Simulation summary

Formula, Symmetry, System, Functional, Result, experiment
InWN3, Pmc21, -, RS-DDH, calculated smallest direct gap 1.664 eV; median energy of the optical transitions 4.412 eV, -
PbH₃BrClF, "Pnma, orthorhombic", pressurized to 4 GPa, r2SCAN+rVV10, calculated smallest direct gap 2.414 eV, -
CuAlBr4, I-4, -, hybrid DFT (HSE06), calculated smallest direct gap 4.236 eV; shear modulus (Hill average) 5.25 GPa; Young's modulus (Hill average) 12.47 GPa; elastic constant C11 11.44 GPa; elastic constant C12 0.45 GPa; elastic constant C13 6.62 GPa, "CuAlBr4 (P-42c): optical gap = 4.39 eV (powder, diffuse reflectance onset)"
Y₂STeH₂, "P3̄m1, trigonal", keeping the La₂STeH₂ lattice, MS1, calculated smallest direct gap 2.114 eV, -
LiTaO3, R-3c, +6.75% shear strain between [0001] and [1-100], hybrid DFT (HSE06), calculated smallest direct gap 4.754 eV; energy relative to the unstrained cell 18.85 meV/atom; shear stress 8.401 GPa, unstrained LiTaO3 (R3c): smallest direct gap = 4.9 eV (298 K)
Cs₃ScF₆, "Fm3̄m, cubic", keeping the Cs₃TbF₆ lattice, DFT-PBEsol, calculated smallest direct gap 5.891 eV, -
Sn₃O₄, "P2₁/c, monoclinic", "+3% biaxial strain in (100), no Poisson relaxation", hybrid DFT (HSE06), calculated smallest direct gap 3.047 eV, -
ordered HfS₁.₂Te₀.₈, "P3m1, trigonal", "+2.25% biaxial strain in (0001), no Poisson relaxation", r2SCAN+D3(BJ), calculated smallest direct gap 0.445 eV, -
C₃F₆, "P1̄, triclinic", pressurized to 1 GPa, DD-r2SCANH, calculated smallest direct gap 9.901 eV, -
chalcopyrite CdSiAs2, I-42d, -, hybrid DFT (HSE06), calculated smallest direct gap 1.444 eV, band gap = 1.55 eV (chalcopyrite)
tetragonal SrZrO₃, "I4/mcm, tetragonal", -, PBEsol+U, calculated smallest direct gap 3.714 eV, -
Cs₂CdClI₃, "Immm, orthorhombic", -, hybrid DFT (HSE06), calculated smallest direct gap 3.113 eV, -
In₂O₃, "Cmc2₁, orthorhombic", (001)-plane biaxial strain: -1.5%, DFT (r2SCAN), calculated smallest direct gap 1.720 eV, "unstrained In2O3 (cubic bixbyite, Ia-3): band gap = 2.9 eV"
hexagonal La₂O₂S, -, -, DFT-PBEsol, calculated smallest direct gap 3.170 eV, -
SeO₃, "Cmcm, orthorhombic", pressurized to 4 GPa, OFR2, calculated smallest direct gap 2.086 eV, -
C₈H₈OSe₂, "P1̄, triclinic", -, HSE06+D3, calculated smallest direct gap 2.707 eV, -